Computed values

## Fe7Al2 (space group P-3m1), +1.2% biaxial strain in the (0001) plane
DFT-r2SCAN results
average volume per atom: 12 Å³ per atom

## tetragonal OPb
DFT-HSE06 results
computed energy gap: 1.9 eV
measured: band gap 1.8 eV (tetragonal alpha-OPb (litharge), single crystal, reflectivity)